Calculated properties

| formula | space group | case | functional | remark | result | measured |
|---|---|---|---|---|---|---|
| Sc4Ag2HgAl | R-3m | on the lattice of Sc4Ag2ZnAl | HSE06 | - | density of states within about 0.2 eV of the Fermi energy 0.485 states/eV per atom; Poisson's ratio (Hill) 0.324; isotropic aggregate V_P 4.759 km s⁻¹; polycrystalline shear wave velocity 2.427 km s⁻¹; Debye temperature derived from elastic moduli 299.0 K | - |
| GaIn2N3 | Imm2 | - | r²SCAN | - | average volume per atom 14.1 A^3/atom | - |
| B-Ta2O5 | - | uniaxially strained by -1.5% along [100] | HSE06 | - | a-axis lattice constant 12.63 Å; lattice parameter b 4.897 Å; lattice parameter c 5.555 Å; crystal density 8.780 g/cc; average distance from each atom to its closest neighbor 1.885 Å; minimum distance from Ta to its nearest neighbors 1.830 Å | Ta2O5 (C2/c): a = 12.785, b = 4.854, c = 5.528 Å (X-ray powder diffraction, on the paper's own axes); unstrained Ta2O5 (phase not stated): density 7.8 g/cm³ |
| Mn2Co3Si | P63/mmc | - | WC | - | magnetic moment per atom 1.81 Bohr magnetons per atom | - |
| Sn2SSe | Pmc21 | - | GW (G0W0 from PBE) | - | computed band gap 0.78 eV | - |
| scrutinyite-type SnO2 | - | - | PBEsol | - | median optical transition energy 8.173 eV | - |
| C4Cl4S3 | P-1 | - | HSE06+D3 | - | computed E_g^dir 3.345 eV | - |
| ordered Pb2CdTe0.5S0.5Se2 | C2 | +0.8% equibiaxial strain in (100) | PBEsol | - | average volume per atom 27.0 A^3/atom | - |
| Ba2SnTe3 | C2/c | +1.5% equibiaxial strain in (001) | HSE06 | - | computed E_g^dir 2.360 eV; energy relative to the unstrained structure 3.014 meV/atom; average in-plane stress (σ_xx + σ_yy)/2 (tensile > 0) 0.817 GPa | - |
| Hf4Co2NiPt | Pmm2 | - | PBEsol | - | average volume per atom 16.1 A^3/atom | - |
| BaAgBi | P63/mmc | - | MACE-MPA-0 (machine-learned potential) | - | E_f -0.67 eV per atom | - |
| ZnSnO3 | R32 | - | PBEsol+D3(BJ) | - | hole conductivity effective mass (directional harmonic mean) 1.631 m0; G_VRH 61.71 GPa; isotropic Young's modulus in the Voigt–Reuss–Hill (VRH) scheme 165.4 GPa; C11 280.7 GPa; C12 156.8 GPa | - |
| Ga4Al3P3Sb4 | R3m | +1.6% biaxial (0001) strain at constant perpendicular cell length | SevenNet-0 (machine-learned potential) | - | energy relative to the unstrained structure 4.204 meV/atom; average in-plane stress (σ_xx + σ_yy)/2 (tensile > 0) 1.606 GPa | - |
| Mn2FeIr2CoAl2 | P-4m2 | - | PBEsol+SOC | - | magnetic moment per atom 0.88 Bohr magnetons per atom | - |
| CuHf | Pm-3m | - | LDA | - | density of states within about 0.2 eV of the Fermi energy 1.406 states/eV per atom; mean magnitude of the group velocity on the Fermi surface 2.729 10⁵ m/s | - |
| ZrAu3S4 | P-43m | - | PBEsol | without LO-TO splitting | ω_max(Γ) 357 1/cm | - |
| delafossite CuInO2 | - | -1.5% strain along the [1-100] axis, no transverse cell relaxation | HSE06 | - | computed band gap 1.74 eV | - |
| In4Al2NAs5 | P3m1 | pressurized to 1.5 GPa | r²SCAN | - | a-axis lattice constant 4.056 Å; lattice parameter c 19.97 Å; crystal density 5.263 g/cc; average distance from each atom to its closest neighbor 2.394 Å; minimum distance from Al to its nearest neighbors 1.855 Å; maximum first-shell bond length around aluminum 2.465 Å | - |
| ordered Sn0.75Si0.75Ge0.5C | P3m1 | pressurized to 2 GPa | r2SCAN+rVV10 | - | relative change in volume ΔV/V_0 -2.175 % | - |
| XeC2O4F2 | C2/m | pressurized to 3 GPa | r2SCAN+D3(BJ) | doubtful | hole conductivity effective mass (directional harmonic mean) 3.214 m0 | - |
| Ni4AgPdSn8 | C2/m | - | LDA | - | density of states within about 0.4 eV of the Fermi energy 0.384 states/eV per atom | - |
| CeFeC2 | Cc | - | r²SCAN | - | average volume per atom 12.5 A^3/atom | - |
| Rb3K2AuSb2 | R-3m | - | HSE06 | - | computed E_g^dir 1.640 eV; hole conductivity effective mass (directional harmonic mean) 0.864 m0 | - |
| ordered ZrV3Si0.5Ge1.5 | C2 | - | MACE-MPA-0 (machine-learned potential) | - | E_f -0.30 eV per atom | - |
| Li2MnTeO6 | R3 | spins parallel | PBEsol | - | average volume per atom 9.4 A^3/atom | - |
| ordered InAlAs0.5P2.5 | I-4m2 | - | HSE06 | doubtful: it includes the strain energy of another functional's geometry | E_f -0.27 eV per atom | - |
| Mo3VO8 | Pmm2 | - | HSE06 | doubtful | magnetic moment per atom 0.08 Bohr magnetons per atom | - |
| HfPtS4 | P1 | pressurized to 1.5 GPa | HSE06+D3(BJ) | - | computed band gap 1.60 eV | - |
| C10H6As4O4 | Fmmm | - | r²SCAN | - | density of states within about 0.4 eV of the Fermi energy 0.053 states/eV per atom | - |
| MgCdY6Zn4 | P4/mmm | - | PBEsol | - | computed band gap 0.00 eV | - |
| Co6PtGe4 | P3m1 | -1.5% biaxial strain in the (0001) plane | PBEsol | - | a-axis lattice constant 3.890 Å; lattice parameter c 10.59 Å; crystal density 10.04 g/cc; average distance from each atom to its closest neighbor 2.328 Å; minimum distance from Co to its nearest neighbors 2.249 Å; maximum first-shell bond length around cobalt 3.101 Å | - |
| FeSO4 | C2/c | - | PBEsol | - | E_f -1.23 eV per atom | FeSO4 (phase not stated): formation enthalpy -220.5 kcal/mol (298 K) |